DFT results

| Crystal | Space group | Case | Functional | Remark | Result | measured |
|---|---|---|---|---|---|---|
| Cu2ZnSnS4 (CZTS) | I-4 | - | r²SCAN | - | shear modulus G 32 GPa; modulus of elasticity 85 GPa | - |
| Be49C17N10 | Cm | - | HSE | - | calculated minimum direct energy gap 2.91 eV | - |
| TiInB | P-3m1 | - | r²SCAN | - | net spin moment 0.00 μ_B/atom | - |
| ZrBi2 (110) | I4/mcm | - | r²SCAN | - | surface energy γ 0.84 J/m² | - |
| NiRh3Al5O | P-4m2 | - | GGA-PBEsol | - | average volume per atom 12.8 Å^3/atom | - |
| BaAc4NiS4 | Pmmn | - | r²SCAN | - | average volume per atom 28.8 Å^3/atom | - |
| Cs2LiAlAs2 | Pmmn | - | r2SCAN+rVV10 | - | B_0 27 GPa | - |
| Na4Ni5Nb2O12 | P2 | - | r2SCAN+U | - | net spin moment 0.00 μ_B/atom | - |
| KLiO | Cmce | - | HSE | - | calculated minimum direct energy gap 4.00 eV; crystallographic density D_x 2.33 g/cc; energy above the lowest-energy combination of other phases 7 meV atom⁻¹ | - |
| Sc7Pd40BeSn8 (110) | I4/mmm | - | r²SCAN | - | surface energy γ 1.48 J/m² | - |
| Tl3TaS4 | I-43m | - | HSE | - | calculated minimum direct energy gap 3.37 eV; calculated band gap with SOC 2.74 eV | optical gap 2.6 eV (optical transmittance edge), band gap 2.7 eV (optical absorption edge) |
| NaPbVO5 | C2/c | - | r2SCAN+U | - | crystallographic density D_x 5.35 g/cc; energy above the lowest-energy combination of other phases 18 meV atom⁻¹ | - |
| YHfN2 | R-3m | - | r²SCAN | - | average volume per atom 12.9 Å^3/atom | - |
| Ti2NbBC2O | P-3m1 | - | r²SCAN | - | B_0 131 GPa | - |
| GdGaTiO5 | Pbam | - | r2SCAN+U | the magnetic order is undecided | highest magnetic moment on any atom 6.88 μ_B; min(E_non-FM) − E_FM -0.6 meV per magnetic atom | - |
| Ag3AuRu2(SO4)6 | C2/m | - | r²SCAN | - | formation energy from the elements -1.08 eV/atom | - |
| In2Ru2O7 | Fd-3m | point defect He_i | r²SCAN | - | He–host binding energy for a single guest atom -1.29 eV; ΔV_rel(He_i) 3.0 Å3; change in total magnetization of the cell upon insertion of one He atom 0.00 μ_B | - |
| Mg21Ta10N30 | Cm | - | GGA-PBEsol | - | crystallographic density D_x 7.17 g/cc; energy above the lowest-energy combination of other phases 83 meV atom⁻¹; total DOS at the Fermi energy 0.12 per eV per atom | - |
| Ag3VO4 (silver orthovanadate) | I-42m | - | PET-MAD corrected by r2SCAN, by classical dynamics | an upper limit | logarithm of the silver tracer diffusion coefficient D* (or its upper limit) in the pristine crystal at 600 K -8.13 log₁₀ of cm²/s; log σ_ion (or upper bound) for Ag in the ideal lattice from DFT-corrected MLIP MD at T = 600 K -3.25 S/cm | - |
| KPrPd6O8 | Pm-3 | - | r²SCAN | - | average volume per atom 12.5 Å^3/atom | - |
| Ag2MgHf3Se8 (11-23) | R-3m | - | r²SCAN | - | surface energy γ 0.53 J/m² | - |
| Ti6PtCd | Pm-3 | - | r²SCAN | - | highest magnetic moment on any atom 0.32 μ_B; saturation magnetic polarisation J_s 0.00 T; magnitude of the spin polarization at the Fermi level 0.00 %; min(E_non-FM) − E_FM -5 meV per magnetic atom | - |
| Ni2GeAs | P-6m2 | - | r²SCAN | - | B_0 154 GPa | - |
| Ta5PtZn2 (210) | P-4m2 | - | r²SCAN | - | surface energy γ 2.36 J/m² | - |